DFT results

* Mg3O4Zn [R-3m]: GGA-PBEsol volume 9.4 Å³ per atom
* dhcp Pd: GGA-PBEsol volume 14.6 Å³ per atom [expt.: Pd (Fm-3m): volume = 14.71 Å³/atom (diffraction)]
* O3RuSr [I4/mcm], ε_[001] = -1%, uniaxial: mBEEF volume 12.2 Å³ per atom [expt.: unstrained O3RuSr (Pnma): volume = 12.08 Å³/atom (diffraction)]
* Al2PtRh [I4/mmm]: r²SCAN+SOC volume 13.8 Å³ per atom
* Ag2MgS4Si [P-42m]: r²SCAN+rVV10 volume 21.4 Å³ per atom
* CuN2Ta [I41/amd]: HSE volume 10.9 Å³ per atom [expt.: CuN2Ta (R-3m): volume = 12.38 Å³/atom (293 K, diffraction)]
* LaLuP2 [P4/mmm]: HSE volume 24.7 Å³ per atom
* B6Ta2W [R-3m]: rMS-RPBEl volume 9.1 Å³ per atom
* Mg4PbS3Se2 [C2/m]: PET-OMat-S (machine-learned potential) volume 21.1 Å³ per atom
* GaSe3Y [P3m1]: rev-vdW-DF2 volume 26.7 Å³ per atom
* Al2In2N3P [Cm]: PET-MAD-S 1.6 (machine-learned potential) volume 15.0 Å³ per atom
* Ti2C [Cmcm]: r²SCAN volume 13.1 Å³ per atom
* Sn2PtSe6 [P-31m], -0.75% biaxial strain in the (0001) plane: DFT-LDA volume 23.3 Å³ per atom
* Cd3HgSSe3 [Amm2]: SG4 volume 27.5 Å³ per atom
* SO3 [P21/c], +1.5% biaxial strain in the (001) plane: r²SCAN+rVV10 volume 13.0 Å³ per atom [expt.: unstrained SO3 (P21/c): volume = 13.78 Å³/atom (diffraction)]
* CdPb3Se6Sn2 [Pm], pressurized to 3 GPa: PET-OMat-S (machine-learned potential) volume 26.7 Å³ per atom
* Be2SSe [Cmmm]: HSE volume 16.4 Å³ per atom
* LaCuIn3 [I4mm]: GGA-PBEsol volume 23.2 Å³ per atom
* BeHg3S4 [I-42m]: HISS volume 22.0 Å³ per atom
* InIr2SiSr2 [P4mm]: optB86b-vdW volume 23.9 Å³ per atom
* Ga2Ir2La [I4/mmm]: AM05+U volume 18.3 Å³ per atom
* CdHgSSe3Zn2 [Cm]: DFT-LDA volume 24.0 Å³ per atom
* CdS [P3221]: PET-OMAD-S+D3(BJ) (machine-learned potential) (remark: doubtful) volume 19.0 Å³ per atom [expt.: CdS (F-43m): volume = 24.81 Å³/atom (diffraction)]
* BaCdGa [P63/mmc]: GGA-PBEsol volume 29.0 Å³ per atom
* beta-GaSe [P63/mmc], pressurized to 2 GPa: rev-vdW-DF2 volume 23.6 Å³ per atom [expt.: GaSe (P63/mmc) at ambient pressure: volume = 24.24 Å³/atom (diffraction)]
* CuMo3 [P2/m]: r²SCAN volume 14.8 Å³ per atom
* Zr2HfGa5 [I4mm]: r²SCAN volume 17.7 Å³ per atom
* InGa2 [I41/amd]: HSE volume 21.7 Å³ per atom
* AlMo3PtTi3 [R3]: HSE volume 15.4 Å³ per atom
* Ag4S7Te [P1]: r²SCAN volume 22.7 Å³ per atom
* Hg4SSe2Te [P-4m2]: PET-MAD-S 1.6 (machine-learned potential) volume 30.2 Å³ per atom
* Ge4Sn [Imma], -1.2% (100) biaxial strain: GGA-PBEsol volume 24.7 Å³ per atom